DFT results

## Cr2FeAl (Pmmm), -2.4% biaxial strain in the (001) plane
r2SCAN meta-GGA results
magnetization M: 0.2 μB/atom

## MnPtO4 (I4_1md)
HSE06 hybrid DFT results
cell volume per atom: 10 Å³/atom

## BaCuSn2 (R-3m)
MACE-MPA-0 (machine-learned potential) results
Voigt–Reuss–Hill shear modulus: 17.96 GPa
Hill-averaged Young's modulus: 46.13 GPa
single-crystal elastic constant C11: 65.89 GPa
single-crystal elastic constant C12: 20.36 GPa
single-crystal elastic constant C13: 23.68 GPa
single-crystal elastic constant C33: 54.34 GPa

## ZnV2O6 (C2), -1.5% biaxial strain in the (100) plane
optB86b-vdW results
computed band gap E_g: 2.4 eV
experiment: unstrained ZnV2O6 (C2/m): band gap 2.09 eV (powder, diffuse reflectance)

## ordered Cd0.5Zn0.5Te (R3m)
HSE06 hybrid DFT results
computed direct gap E_g,dir: 1.628 eV

## InGa3As3N (Pm), +3.6% uniaxial strain along [001]
r2SCAN meta-GGA results
strain energy E_s: 10.34 meV per atom
uniaxial stress (+ tensile, − compressive): 4.439 GPa

## zirconium disilicide (P6_422)
WC results
cell volume per atom: 16 Å³/atom
experiment: ZrSi2 (Cmcm): volume 16.71 Å³/atom (diffraction)

## MgZnCd2Te4 (Cm), -1.5% biaxial strain in the (010) plane
DD-r²SCANH results
computed direct gap E_g,dir: 2.312 eV

## MoWReS5Te (Cm)
rev-vdW-DF2 results
density of states within about 0.4 eV of the Fermi energy: 0.340 states/eV per atom

## Pt2Ag (P-3m1)
EAM (force field) results
cell volume per atom: 15 Å³/atom

## Ag2YGaSe4 (I-4)
HSE06 hybrid DFT results
remark: without LO-TO splitting
ω_max(Γ): 236 1/cm

## monoclinic CaGe2O5
DFT (PBEsol) results
wavenumber of the lowest-lying optical phonon at the Brillouin zone centre (negative if imaginary): 75.90 1/cm
mean clamped-ion dielectric constant: 3.886
directionally averaged long-wavelength refractive index: 1.971

## AuCu4In (F-43m)
HSE06 hybrid DFT results
computed band gap E_g: 0.0 eV

## HfNbV2C4 (Cmmm)
r²SCAN+SOC results
enthalpy of formation: -0.6 eV/atom

## In4N2PAs (P3m1)
r2SCAN meta-GGA results
enthalpy of formation: 0.0 eV/atom

## MnCo (Pm-3m), +3.6% biaxial strain in the (110) plane
MACE-MPA-0 (machine-learned potential) results
strain energy E_s: 32.32 meV per atom
average of the two in-plane principal stresses (tension taken as positive): 11.17 GPa